Simulation summary

Within SCAN+rVV10, Pb7Se4Te3 in R3m (remark: doubtful: it includes the strain energy of another functional's geometry) is found to have a heat of formation of -0.47 eV per atom.
rhombohedral Sb2S2Te in R-3m was studied in PET-OMat-S (machine-learned potential) (remark: doubtful: it includes the strain energy of another functional's geometry), where its heat of formation equals -0.11 eV per atom.
Within PET-MAD-S 1.6 (machine-learned potential), La2W4SiGe3C2 in I4mm (+0.8% uniaxial strain along [110]) is found to have a total energy per atom referenced to zero strain of 1.119 meV/atom and a uniaxial stress σ (positive in tension) of 2.700 GPa.
Within PBEsol, tetragonal titanium aluminum carbide (TiAlC2) in P4/mmm is found to have an incompressibility of 226 GPa.
LaYCN2O2 in P3m1 was studied in TASK (remark: doubtful), where its effective mass of electrons equals 1.62 m_0.
Within MS-PBEl, tetragonal BGe2P in I-42d is found to have a heat of formation of -0.01 eV per atom.
Within WC, hexagonal neodymium gold zinc silicide (Nd2AuZnSi2) in P-6m2 (pressurized to 2 GPa) is found to have a near-Fermi-level density of states (DOS, window half-width ≈ 0.2 eV) of 1.561 states/eV per atom, a spin polarization near the Fermi level of 86.50 % and a largest on-site spin moment of 3.598 μ_B.
Within N12, trigonal SrAl2SiSn in P3m1 is found to have a near-Fermi-level density of states (DOS, window half-width ≈ 0.2 eV) of 0.252 states/eV per atom.
trigonal magnesium lanthanum nickel germanide (MgLaNi2Ge2) in P-3m1 was studied in PBEsol, where its cell volume per atom equals 17.2 A^3/atom.
Within HSE06, YScPtPd in F-43m is found to have an incompressibility of 116 GPa.
Within N12, tetragonal SnAgSeF in P4/nmm is found to have a heat of formation of -0.96 eV per atom.
monoclinic ordered Hf0.5Ti0.5Te2 in P2/m (pressurized to 4.5 GPa) was studied in HSE06+D3(BJ), where its lowest optical-branch frequency at the BZ center (negative for an imaginary mode) equals 89.95 cm-1.
Within optB88-vdW, rhombohedral titanium carbide (Ti3C) in R-3c (in the Ti3O lattice) is found to have a near-Fermi-level density of states (DOS, window half-width ≈ 0.2 eV) of 0.851 states/eV per atom.
Within r2SCAN, hexagonal gold rhodium oxide (AuRhO2) in P63/mmc is found to have a heat of formation of -0.66 eV per atom.
cubic potassium rubidium phosphide (KRb2P) in Fm-3m was studied in PBEsol+D3, where its heat of formation equals -0.17 eV per atom.
Ti8ZnPt3 in C2/m was studied in SOGGA, where its cell volume per atom equals 15.4 A^3/atom.
orthorhombic AlIn3SbP3 in Pmm2 was studied in rev-vdW-DF2 (remark: without LO-TO splitting), where its top zone-centre optical mode equals 381 cm-1.
tetragonal intermetallic PdCu2In in P4/mmm was studied in PBEsol, where its near-Fermi-level density of states (DOS, window half-width ≈ 0.2 eV) equals 0.386 states/eV per atom, its average Fermi velocity equals 7.272 10⁵ m/s, its VRH shear modulus G equals 47.24 GPa, its Young's modulus E in the Hill approximation equals 128.1 GPa, its second-order elastic constant C11 equals 191.5 GPa and its second-order elastic constant C12 equals 129.8 GPa.
Within r2SCAN, monoclinic ordered TaSi0.5Ge1.5 in Cm is found to have a cell volume per atom of 15.7 A^3/atom.
rhombohedral copper aluminum fluoride (CuAlF6) in R-3 was studied in PBEsol+D3(BJ) (remark: doubtful), where its hole eff. mass (directional harmonic avg.) equals 4.452 m_0.
Pd2In in R3m was studied in LDA, where its heat of formation equals -0.25 eV per atom. In experiments on Pd2In (Pnma), the formation enthalpy is -181.2 kJ/mol (powder, 320 K, liquid-tin solution calorimetry).
Within HISS, V5Au in Cmmm is found to have a Debye characteristic temperature from elastic data of 391.6 K.
hexagonal ordered Ba0.5Sr0.5Zn2 in P6/mmm was studied in SCAN, where its near-Fermi-level density of states (DOS, window half-width ≈ 0.2 eV) equals 0.743 states/eV per atom.
Within PET-OMat-S (machine-learned potential), Ca2La4Pd5Pt in I4/mmm is found to have an isotropic aggregate V_S of 1.558 km s⁻¹ and a Debye characteristic temperature from elastic data of 180.5 K.
B2Al2P3As in P3m1 was studied in r²SCAN+rVV10, where its hole eff. mass (directional harmonic avg.) equals 0.359 m_0.
Within HSE06, rhombohedral Zn3CdSe2Te2 in R3m (uniaxial strain ε = +0.75% along [11-20]) is found to have a lowest optical-branch frequency at the BZ center (negative for an imaginary mode) of 30.52 cm-1.
monoclinic Ba8Si3GeO16 in Pm was studied in r²SCAN+rVV10, where its heat of formation equals -3.19 eV per atom.
KRhO2 in Fd-3m was studied in TPSS (remark: doubtful), where its hole eff. mass (directional harmonic avg.) equals 4.570 m_0.
Be2CdZnS4 in P3m1 was studied in r²SCAN+D3(BJ)-ATM (remark: without LO-TO splitting), where its top zone-centre optical mode equals 618 cm-1.
tetragonal Mn2La2O3Se2 in I4/mmm was studied in optB86b-vdW (remark: doubtful: it includes the strain energy of another functional's geometry), where its heat of formation equals -2.27 eV per atom.
ZrMoSe3Te in P3m1 (-1% biaxial strain in the (0001) plane) was studied in rVV10, where its calculated band gap E_g equals 0.00 eV.
orthorhombic lanthanum molybdenum nitride (LaMoN3) in Pmc21 was studied in mTASK, where its calculated band gap E_g equals 1.21 eV.